Calculated properties

Compound	Space group	Method	Compression modulus [GPa]	lab value
Pb2SnCd3As3Sb3	Cm, no. 8	DFT-r2SCAN	42	-
K2MgCl2Br2	I4/mmm	PET-OMat-S (machine-learned potential)	20	-
LaSb	P4/mmm	N12	60	LaSb (Fm-3m): bulk modulus = 71.5 GPa (powder, high-pressure X-ray diffraction)
Ti3YN4	P6_3/mmc, no. 194	PET-OMAD-S (machine-learned potential)	233	-
Ga2SrAs2	P6_3/mmc, no. 194	DFT-r2SCAN	58	-
Zn4CdSSe4	I-4m2, no. 119	Stillinger-Weber (force field)	67	-
AgK4RbAs2	R-3m, no. 166	MACE-MPA-0 (machine-learned potential)	16	-
Ni7V	P-6m2, no. 187	MACE-MPA-0 (machine-learned potential)	212	-
Zn2Rh4TiGe	P4/mmm, no. 123	DFT-HSE06	216	-
Rh2MgS4	Fd-3m, no. 227	DFT-PBEsol	109	-
NbMo3CN2	Imm2, no. 44	PET-OMat-S (machine-learned potential)	300	-
Al3Co4Ti	P4/mmm, no. 123	PET-OMat-S (machine-learned potential)	174	-